DFT results

At the r²SCAN level, Ba3Y(PO4)3 (R3c) shows a volume per atom of 16 A^3/atom. According to r²SCAN, Na3Mg3HgPb2 (P-62m) has a magnetization M of 0.0 μB per atom. According to r2SCAN+rVV10, MgHgPO4 (P1) has a ΔEf of -2.2 eV per atom. At the r²SCAN level, Na5BiMo4O16 (I41/a) shows a ρ of 4.25 g/cm3, a ΔE vs. competing phases of 1 meV per atom and a cohesive energy of 5.06 eV per atom. According to r²SCAN, Zr4Ni4Pb3Bi (P-43m) has an orientationally averaged coefficient of linear thermal expansion αL at 300 K from fully quasiharmonic r²SCAN calculations of 9.9 ppm/°C and a degree of cancellation of the positive thermal expansivity contribution by negative-γ phonon modes at T = 300 K (r2SCAN meta-GGA) of 0.0 %. At the r2SCAN+rVV10 level, Cs2Pd2WS4 (C222) shows a calculated band-gap energy of 0.2 eV. According to r²SCAN, Cs6Hf3AsF15 (P31m) has a volume per atom of 22 A^3/atom. At the HSE06 level, KBi(IO3)4 (Cc) shows a calculated band-gap energy of 4.4 eV. According to r2SCAN+rVV10, LaRh3B2 (P6/mmm) has a ρ of 9.60 g/cm3, a ΔE vs. competing phases of 9 meV per atom, a cohesive energy of 6.44 eV per atom and a DOS at EF of 0.48 per eV per atom. According to r²SCAN, Cs2AgAlAs2 (Ibam) has a magnetization M of 0.0 μB per atom. At the r2SCAN+rVV10 level, Na3PSe2S2 (Fmm2) shows a magnetization M of 0.0 μB per atom. According to r²SCAN, YAlF6 (R-3) has a volume per atom of 15 A^3/atom. According to DD-r2SCANH with spin-orbit coupling, Pb2InTaO6 (R3) has a calculated band-gap energy of 4.2 eV. At the PET-MAD, harmonic, on a structure that the potential relaxed and DFT didn't level, LiSr2CuP2 (Pmmn) shows a lowest Γ-point optical phonon frequency from a machine-learned potential (negative if imaginary) of 84 cm⁻¹, an ω_max(Γ) (MLIP, no LO-TO splitting) of 438 cm⁻¹, a lowest cell-doubling zone-boundary phonon frequency (MLIP, imaginary modes shown as negative) of 56 cm⁻¹, a MLIP minimum phonon frequency ω_min (negative if imaginary, otherwise 0) of 0 cm⁻¹, a highest phonon frequency from a machine-learned interatomic potential of 442 cm⁻¹ and a mean phonon frequency ⟨ω⟩ (MLIP) of 195 cm⁻¹. According to HSE06, RbZn4As3 (P4/mmm) has a calculated min. direct gap of 0.72 eV. In experiments on it, the band gap is 0.58 eV (polycrystal, Arrhenius fit of intrinsic resistivity above 595 K). According to r²SCAN, TlCrF4 (P4/mmm) has an electron density-of-states effective mass of 2.88 m0, a smallest principal value of the conduction-band effective mass tensor of 0.75 m0, a splitting between the lowest and next conduction bands at the conduction band minimum of 0.90 eV, a density of states effective mass of holes mdh of 15.32 m0, a smallest principal effective mass of holes of 7.93 m0 and a hole effective mass in the heaviest direction of 20.8 m0.